DFT (PBEsol) run on hexagonal YZn2Al3 (P6/mmm, No. 191) finished: average DOS within approximately ±0.2 eV of the Fermi level = 0.400 states/eV per atom, isotropically averaged Drude plasma energy = 5.585 eV, basal-plane Drude plasma energy ħω_p = 5.443 eV, c-axis Drude plasma frequency = 5.858 eV, direction-averaged ρλ = 11.74 10⁻¹⁶ Ω m², resistivity–mean free path product in the basal plane = 12.65 10⁻¹⁶ Ω m²
AM05 run on IrGe (R-3m) finished: V/N = 16.5 A^3/atom; vs expt.: IrGe (Pnma): volume 15.37 Å³/atom (diffraction)
r2SCAN+D3(BJ) run on 1T-NbTe2 finished: lattice constant a = 3.688 Å, lattice constant c = 6.853 Å, ρ_calc = 7.161 g/cc, mean nearest-neighbour (NN) spacing = 2.796 Å, smallest first-neighbour distance of niobium = 2.796 Å, maximum distance from Nb to its first-shell neighbors = 2.796 Å; vs expt.: NbTe2 (C2/m): density 7.6 g/cm³; NbTe2 (P-3m1): a = 3.66 Å (nanostructure)
r2SCAN meta-GGA run on rhombohedral Y3ScO6 (R-3, No. 148), uniaxial strain ∥ [11-20]: -1% finished: lowest optical phonon frequency at Γ (imaginary shown as negative) = 107.9 cm⁻¹, mean electronic dielectric constant ε_∞ = 3.857, n_avg (long-wavelength limit, mean over directions) = 1.964
DFT (PBEsol) run on cubic NiZrF6 (Fm-3m, No. 225), -1.5% biaxial strain parallel to (001) (remark: without LO-TO splitting) finished: highest optical phonon frequency at Γ = 688 cm⁻¹
MACE-MPA-0 (machine-learned potential) run on orthorhombic Fe2Pd7 (Fmmm, No. 69) finished: V/N = 14.8 A^3/atom
r2SCAN meta-GGA run on tetragonal Lu2AuO2 (I4/mmm, No. 139) finished: computed bandgap energy = 0.00 eV
r2SCAN meta-GGA run on tetragonal ordered Mg0.8Cd0.2Te (I-4m2, No. 119) finished: formation energy = -0.96 eV/atom
DFT (PBEsol) run on rhombohedral LiInO2 (R-3m, No. 166) finished: C33 = 144.8 GPa, C44 = 33.57 GPa, VRH Poisson's ratio = 0.295, v_L (polycrystal) = 5.326 km s⁻¹, v_t (polycrystal) = 2.870 km s⁻¹, Debye characteristic temperature from elastic data = 431.4 K
DFT (PBEsol) run on rhombohedral Ag4CaSb2 (R-3m, No. 166) (remark: without LO-TO splitting) finished: highest optical phonon frequency at Γ = 166 cm⁻¹
DFT-LDA run on WMo2Se2Te4 (P3m1), -1% biaxial strain in the (0001) plane finished: V/N = 22.8 A^3/atom
DFT (PBEsol) run on hexagonal Ti2Zn (P-62m, No. 189) finished: average DOS within approximately ±0.2 eV of the Fermi level = 1.383 states/eV per atom, isotropically averaged Drude plasma energy = 2.728 eV, basal-plane Drude plasma energy ħω_p = 2.900 eV, c-axis Drude plasma frequency = 2.346 eV, direction-averaged ρλ = 12.75 10⁻¹⁶ Ω m², resistivity–mean free path product in the basal plane = 11.62 10⁻¹⁶ Ω m²
r2SCAN+D3(BJ) run on tetragonal BaHfN2 (I-42d, No. 122) finished: hole effective mass (harmonic mean over directions) = 0.814 m_0
DFT (PBEsol) run on otavite (CdCO3) (R-3c, No. 167), at 4.5 GPa finished: C33 = 115.3 GPa, C44 = 41.01 GPa, VRH Poisson's ratio = 0.363, v_L (polycrystal) = 5.785 km s⁻¹, v_t (polycrystal) = 2.681 km s⁻¹, Debye characteristic temperature from elastic data = 404.2 K
PET-OMAD-S (machine-learned potential) run on orthorhombic Hf2TaAlC4 (Pmmm, No. 47) finished: arithmetic mean of the Voigt and Reuss shear moduli = 164.7 GPa, polycrystalline Young's modulus (Hill) = 402.1 GPa, VRH Poisson's ratio = 0.221, v_L (polycrystal) = 6.421 km s⁻¹, v_t (polycrystal) = 3.843 km s⁻¹, Debye characteristic temperature from elastic data = 562.3 K
HSE06 hybrid DFT run on orthorhombic TaIr (Cmcm, No. 63) finished: V/N = 16.4 A^3/atom; vs expt.: TaIr (Pmma): volume 15.47 Å³/atom (diffraction)
r2SCAN meta-GGA run on tetragonal Ag2InGaSe4 (I-4, No. 82), at the lattice parameters of Ag2InGaS4 finished: computed bandgap energy = 0.93 eV; vs expt.: unstrained AgGa0.5In0.5Se2 (alloy, I-42d): band gap 1.4 eV (optical transmission edge)
r2SCAN meta-GGA run on Mg3CdTe4 (P-43m) finished: highest Γ-point phonon frequency of the simulation cell = 269.1 cm⁻¹, energy relative to the composition-weighted average of CdTe and MgTe in their F-43m forms = 1.368 meV per atom
DFT (PBEsol) run on rhombohedral TiVO3 (R3c, No. 161) (remark: not the ground state) finished: magnetic moment = 0.27 μB per atom
r2SCAN meta-GGA run on ScZnNiIn (F-43m) finished: formation energy = -0.39 eV/atom
DFT (PBEsol) run on tetragonal AgGa2PSe2 (I-4m2, No. 119) finished: arithmetic mean of the Voigt and Reuss shear moduli = 25.33 GPa, polycrystalline Young's modulus (Hill) = 67.47 GPa, C11 = 109.5 GPa, C12 = 31.64 GPa, C13 = 55.36 GPa
HSE06 hybrid DFT run on Li2SrI4 (C2/m), on the lattice of Li2CaI4 finished: computed bandgap energy = 5.00 eV
DFT (PBEsol) run on trigonal ScCu2GaO4 (P-3m1, No. 164), +0.75% biaxial strain parallel to (0001) finished: lowest optical phonon frequency at Γ (imaginary shown as negative) = 44.01 cm⁻¹, average κ_L at room temperature = 13.55 W/(m K), phonon thermal conductivity κ_ph in the plane normal to c at room temperature = 10.71 W/(m K), lattice thermal conductivity parallel to c (300 K) = 19.23 W/(m K), orientation-averaged phonon thermal conductivity at room temperature for isotopically pure material = 13.73 W/(m K)
DFT-LDA run on Ga2At3 (I41/amd) (remark: without LO-TO splitting) finished: highest optical phonon frequency at Γ = 128 cm⁻¹
HSE06 hybrid DFT run on rhombohedral ordered Cd0.25Zn0.75O (R3m, No. 160), -2.4% biaxial strain parallel to (11-20) finished: lattice constant a = 3.262 Å, lattice constant c = 32.12 Å, ρ_calc = 6.122 g/cc, mean nearest-neighbour (NN) spacing = 1.973 Å, smallest first-neighbour distance of cadmium = 2.118 Å, maximum distance from Cd to its first-shell neighbors = 2.177 Å
OFR2 run on tetragonal CoSn2 (I4/mcm, No. 140) finished: average DOS within approximately ±0.2 eV of the Fermi level = 0.491 states/eV per atom
HSE06 hybrid DFT run on tetragonal ordered Ta0.5Nb0.5Mo3 (P4/mmm, No. 123) finished: computed bandgap energy = 0.00 eV
r2SCAN meta-GGA run on trigonal In2B2NSb3 (P3m1, No. 156) finished: average DOS within approximately ±0.2 eV of the Fermi level = 0.188 states/eV per atom
PET-MAD-S 1.6+D3(BJ) (machine-learned potential) run on tetragonal AgAlSiO4 (I-4, No. 82) finished: C44 = 37.16 GPa, VRH Poisson's ratio = 0.321, v_L (polycrystal) = 5.538 km s⁻¹, v_t (polycrystal) = 2.843 km s⁻¹, Debye characteristic temperature from elastic data = 400.5 K
r2SCAN+D3(BJ) run on Li2LaYSe4 (P2/m) finished: mean electronic dielectric constant ε_∞ = 5.992, n_avg (long-wavelength limit, mean over directions) = 2.448
DFT-LDA run on tetragonal HfZrZnIn (I4/mmm, No. 139) (remark: doubtful: it includes the strain energy of another functional's geometry) finished: formation energy = -0.28 eV/atom
DFT (PBEsol) run on orthorhombic Sr2C3 (Pnnm, No. 58) (remark: without LO-TO splitting) finished: highest optical phonon frequency at Γ = 1653 cm⁻¹